Computed values

[r²SCAN] SrRuSi3 [I4mm]: density of states within about 0.2 eV of the Fermi level = 0.446 states/eV per atom
[HSE03] Pt5SnP [P4/mmm]: density of states within about 0.4 eV of the Fermi level = 0.298 states/eV per atom
[PBEsol] tetragonal Sc2RuZn2 [I4/mmm] (remark: without LO-TO splitting): top optical phonon = 308 cm-1
[HSE06] (001) θ-CuGa2 surface, 11.5 Å film: computed band gap = 0.00 eV
[r²SCAN] Cu2HgSnTe4 [I-42m], boron-on-copper substitution, 1/8 substitution: lattice constant a = 6.233 Å, lattice constant c = 12.50 Å, mean distance from the doped site to its 4 nearest neighbours = 2.342 Å, change in volume per atom = 0.238 %
[PET-OMAD-S+D3(BJ) (machine-learned potential)] monoclinic TiSn4S5Se5 [Cm] (remark: doubtful: it relaxed to a cell whose proportions differ from the given one's by over 8%): bulk modulus = 45 GPa
[PBEsol] tetragonal MgMnPd6 [I4mm]: density of states within about 0.4 eV of the Fermi level = 0.851 states/eV per atom, spin polarisation near the Fermi level = 8.04 %, largest spin moment on one atom = 3.929 μB
[r²SCAN] tetragonal TiV5W2 [I4/mmm], Hf(Ti) defect, 1 in 4: substitution energy = 0.69 eV
[PET-MAD-S 1.6 (machine-learned potential)] tetragonal ordered Sc3In0.5Ga0.5 [P4/mmm], Sn(Ga) defect, 1 in 4: substitution energy = -0.45 eV
[HSE06] (110) tetragonal HfTiCu surface [P4/nmm], 6.5 Å film: density of states within about 0.2 eV of the Fermi level = 0.988 states/eV per atom
[r2SCAN+rVV10] orthorhombic CoPt3Cu2 [Pmm2], neutral Co(Pt) defect (next to 4 Co, 1 Cu and 7 Pt), 36-atom cell, from the pure elements (remark: doubtful: it includes the strain energy of another functional's geometry): defect formation energy = 0.06 eV
[BEEF-vdW] (110) tetragonal Ta5Mo4Ni surface [P4/mmm], 9.0 Å film: density of states within about 0.2 eV of the Fermi level = 0.844 states/eV per atom
[HSE06] (010) monoclinic SrSb2 surface [P2_1/m], 13.0 Å film: computed band gap = 0.00 eV
[HSE06] CaHfNi2 [P4/mmm] (remark: doubtful: it includes the strain energy of another functional's geometry): energy of formation = -0.28 eV/atom
[r²SCAN] orthorhombic La2Sb [Pnma]: energy of formation = -0.99 eV/atom; vs experiment: La2Sb (I4/mmm): formation enthalpy = -293.8 kJ/mol (300 K, direct-reaction isoperibol calorimetry)
[PBEsol+DMFT] (10-11) trigonal NiCu2 surface [P-3m1], 10.2 Å film: largest lasting moment of a d shell in the paramagnet = 0.352 μB, largest instantaneous moment of a d shell = 1.006 μB, mass enhancement of the quasiparticles = 1.960